## cubic K2SnCl6 in Fm-3m, No. 225, biaxially strained by +0.75% in the (001) plane
HSE06 results
calculated minimum vertical band gap: 3.768 eV

## ZnSnO3 in C2/m, No. 12
LDA results
calculated minimum vertical band gap: 0.952 eV
observed: ZnSnO3 (R-3): band gap = 3.7 eV (powder, optical absorption)

## YAlO3 in I4/mcm, No. 140
PBE results
calculated minimum vertical band gap: 3.703 eV

## ordered MgZr0.5Ti0.5S3 in R3, No. 146, -2% uniaxial deformation along [11-20]
HSEsol results
calculated minimum vertical band gap: 2.213 eV

## In2TeSe, sheet, -3% biaxial strain in its plane
LDA results
calculated minimum vertical band gap: 0.984 eV

## SnSb2Te4, freestanding sheet, under an in-plane biaxial strain of +0.8%
HSE06 results
calculated minimum vertical band gap: 1.031 eV

## Rb3TaO8 in I-42m, No. 121
PBEsol results
calculated minimum vertical band gap: 3.614 eV

## ordered Hf0.25Ti0.25Zr0.5O2 in I-42m, No. 121, biaxially strained by +2.25% in the (001) plane
WC results
calculated minimum vertical band gap: 3.426 eV

## Mg2CdZn3O6 in P3m1, No. 156
PBEsol results
calculated minimum vertical band gap: 1.142 eV

## o-HfO2 in Pca21, No. 29
HSE06@PBE results
calculated minimum vertical band gap: 6.544 eV
observed: HfO2 (monoclinic, P21/c): smallest direct gap = 5.61 eV (powder, 300 K, diffuse reflectance)

## MoSTe in R3m, No. 160, at a pressure of 2 GPa
GW (G0W0 from PBEsol) results
calculated minimum vertical band gap: 1.888 eV

## ordered In0.75Ga0.25Se in P3m1, No. 156, +1.2% uniaxial deformation along [1-100]
HSE06@PBE results
calculated minimum vertical band gap: 0.856 eV

## InGaAlSb3 in P3m1
PBE0 results
calculated minimum vertical band gap: 1.271 eV

## PbCd2SSe2 in P-3m1, No. 164
GLLB-SC results
calculated minimum vertical band gap: 1.464 eV

## ordered Ga0.5Al1.5BAs3 in Cm, No. 8
PBE results
calculated minimum vertical band gap: 0.353 eV

## PbSb2O6 in P-31m, No. 162
HSE06@PBE results
calculated minimum vertical band gap: 3.530 eV